Measurements on BaO3Zr (Pm-3m) find a volume of 14.73 Å³/atom (diffraction). At the r2SCAN meta-GGA level, cubic perovskite BaO3Zr shows a volume of 15 Å³/atom.
According to DFT (PBE), MgZnO2 (space group P3m1) (-0.75% biaxial strain in the (11-20) plane) has a strain normal to the (11-20) plane of 0.765 %.
In the lab, Al2O3 (R-3c) shows a Poisson's ratio of 0.235 (isotropic average of measured elastic constants) and a transverse speed of sound of 6.373 km/s (polycrystal, 298 K, ultrasonic interferometry). In the lab, Al2O3 (corundum, R-3c) shows a longitudinal speed of sound of 10.83 km/s. In the lab, Al2O3 (α, R-3c) shows a Debye temperature of 1035 K (low-temperature limit). According to SevenNet-0 (machine-learned potential), Al2O3 (space group R-3) has an elastic constant C44 of 87.24 GPa, a Poisson's ratio (Hill average) of 0.238, a longitudinal speed of sound in a polycrystal of 9.675 km/s, a transverse speed of sound in a polycrystal of 5.676 km/s and an elastic Debye temperature of 895.0 K.
At the DFT (PBE) level, AgFeO2 (space group Cmcm) (uniaxial strain ε = +3% along [100]) (remark: doubtful) shows a uniaxial stress, positive in tension of 3.961 GPa.